thallium iodide, free-standing 2D crystal, under an in-plane biaxial strain of +1.5%; r2SCAN+rVV10 (remark: without LO-TO splitting); highest-frequency Γ mode without LO–TO splitting: 92 1/cm
Co2PdPtCu4 (space group P4mm), +0.75% biaxial strain in the (001) plane; EAM (force field); total energy per atom referenced to zero strain: 0.429 meV per atom; average in-plane stress (σxx + σyy)/2 (tensile > 0): 0.727 GPa
HfZrN₂ (space group P6̄m2), biaxially strained by +0.8% in the (0001) plane; GGA-PBE (remark: doubtful); average band velocity magnitude at EF: 4.769 10⁵ m/s
FeMn2CSn (space group P4/mmm); r²SCAN; magnetic moment: 1.47 Bohr magnetons per atom
Mg₂CdWO₆ (space group Imm2); r²SCAN; V/N: 14.9 Å^3/atom
VMo₄Si₁₀ (space group I4/mmm), under uniaxial strain of +0.8% in the [001] direction; GGA-PBEsol; unit-cell parameter a: 3.171 Å; length of lattice vector c: 39.41 Å; volumetric mass density: 5.998 g cm⁻³; average nearest-neighbor distance ⟨dNN⟩: 2.575 Å; shortest V nearest-neighbour distance: 2.566 Å; d_max from V to its first coordination shell: 2.579 Å
4H diamond (C) (space group P63/mmc), +1.6% uniaxial strain along [0001], other dimensions held; GGA-PBEsol; average nearest-neighbor distance ⟨dNN⟩: 1.540 Å; shortest C nearest-neighbour distance: 1.540 Å; d_max from C to its first coordination shell: 1.587 Å
K2TaNbO6 (space group P4/mmm); mBJ (remark: doubtful); mh* (harmonic average over directions): 1.642 m_e
Mg₅ZnO₆ (space group C2/m), biaxially strained by -2% in the (001) plane; PBEsol+D3; V/N: 9.1 Å^3/atom
WMoS4 (space group P-6m2); rVV10; V/N: 18.6 Å^3/atom
Sb4Si3O12 (space group I-43d); GGA-PBE; mh* (harmonic average over directions): 2.027 m_e
ZrNbO₄ (space group P4̄m2), biaxially strained by -1.5% in the (001) plane; r²SCAN (remark: doubtful: the average over energy may be far from the value at the Fermi level itself, and can even change the other way); electronic density of states near the Fermi level (within about 0.2 eV): 0.653 states/eV per atom
HfSiC₂ (space group P3m1); SevenNet-l3i5 (machine-learned potential); V/N: 13.3 Å^3/atom
ZrWTe8 (space group P422); GGA-PBEsol; electronic density of states near the Fermi level (within about 0.2 eV): 0.281 states/eV per atom
AgLi₃Se₂ (space group Cmme); GGA-PBE (remark: doubtful: it includes the strain energy of another functional's geometry); enthalpy of formation: -0.72 eV/atom
Ni (space group Fm-3m); revPBE; B0: 182 GPa; vs experimental value: bulk modulus = 188 GPa (fcc, 0 K)
TiSn2S4Se2 (space group P-3m1), +1.6% biaxial strain in the (0001) plane, other dimensions held; PBE+D3(BJ); total energy per atom referenced to zero strain: 5.032 meV per atom; average in-plane stress (σxx + σyy)/2 (tensile > 0): 2.308 GPa
indium monosulfide (space group P6₃/mmc); HSE06@PBE; calculated band-gap energy: 1.52 eV; vs experimental value: InS (orthorhombic, Pnnm): band gap = 1.9 eV
arsenic triiodide (space group P6₃), using the PI₃ cell parameters; PET-OMat-S+D3(BJ) (machine-learned potential) (remark: without LO-TO splitting); highest-frequency Γ mode without LO–TO splitting: 197 1/cm; vs experimental value: unstrained AsI3 (R-3): highest zone-centre phonon = 216 cm⁻¹ (solid-state vibrational spectra)
CaNTe₃ (space group R3̄); PBE+D3(BJ); volumetric mass density: 5.233 g cm⁻³; average nearest-neighbor distance ⟨dNN⟩: 2.287 Å; unit-cell parameter a: 6.734 Å; length of lattice vector c: 21.18 Å; average distance from the Te site to its first coordination shell: 2.084 Å
ZrSnS₄, free-standing 2D crystal, uniaxial strain εyy = +2.4%, y in-plane and ⊥ shortest lattice vector; r²SCAN; calculated band-gap energy: 0.59 eV
Ge2HfTiO6 (space group P4/mmm); MACE-MPA-0 (machine-learned potential); enthalpy of formation: -2.19 eV/atom
HfZr₂S₃Se₃ (space group P3m1), under uniaxial strain of -4.5% in the [112̄0] direction; r2SCAN+rVV10; calculated band-gap energy: 0.31 eV
CoAuSn8 (space group C222), on the lattice of PdAuSn8; GGA-PBE; calculated band-gap energy: 0.00 eV
Pb8C7Ge (space group P3m1); MACE-MPA-0 (machine-learned potential) (remark: doubtful: it includes the strain energy of another functional's geometry); enthalpy of formation: 1.30 eV/atom
B₂NP (space group P6̄m2), under 3 GPa pressure; PBE+D3(BJ); unit-cell parameter a: 2.902 Å; length of lattice vector c: 6.575 Å; volumetric mass density: 2.306 g cm⁻³; average nearest-neighbor distance ⟨dNN⟩: 1.676 Å; shortest P nearest-neighbour distance: 1.676 Å; d_max from P to its first coordination shell: 1.676 Å
ZnCdAl (space group P4mm); GGA-PBEsol; V/N: 18.2 Å^3/atom
Cs₂FBr (space group Fm3̄m); RPBE (remark: doubtful); mh* (harmonic average over directions): 2.477 m_e
CuInO₃ (space group R3m), uniaxial ε_[0001] = -2.4%, ε⊥ = 0; GGA-PBEsol; electronic density of states near the Fermi level (within about 0.2 eV): 0.341 states/eV per atom; total energy per atom referenced to zero strain: 6.164 meV per atom; stress along the uniaxial loading direction (positive for tension): -6.969 GPa
columbite titanium dioxide; GFN1-xTB (tight binding); V/N: 9.2 Å^3/atom; vs experimental value: TiO2 (P42/mnm): volume = 10.41 Å³/atom (diffraction)
Al2NP (space group P3m1), +2% biaxial strain in the (0001) plane; r²SCAN; total energy per atom referenced to zero strain: 8.869 meV per atom; average in-plane stress (σxx + σyy)/2 (tensile > 0): 4.720 GPa
SnGe (space group Pmna), biaxially strained by -0.5% in the (001) plane; DFT-LDA; electronic density of states near the Fermi level (within about 0.2 eV): 0.106 states/eV per atom